Calculated properties

| crystal | symmetry | system | method | remark | result |
|---|---|---|---|---|---|
| B1 LaBi | - | - | PBEsol | - | G 28 GPa; Young's modulus 72 GPa |
| orthorhombic Y2NiS | Cmcm, No. 63 | pH: 7 | a Pourbaix diagram (r2SCAN, with tabulated energies of ions and oxides) | - | Gibbs free energy relative to the stable Pourbaix phases at 1.23 V and pH 7 5.86 eV atom⁻¹; atomic fraction lost to dissolution or gas evolution at pH 7 and 1.23 V (excluding O and H) 100 %; Pilling–Bedworth ratio for the O-containing solids formed at pH 7 and 1.23 V 0.0 |
| tetragonal Zr8TaSi7O32 | I-4, No. 82 | - | PBE0 | the magnetic order is undecided | magnetic moment per atom 0.02 Bohr magnetons per atom |
| trigonal Cd5Se4S | P3m1, No. 156 | - | r2SCAN+rVV10 | - | magnetic moment per atom 0.00 Bohr magnetons per atom |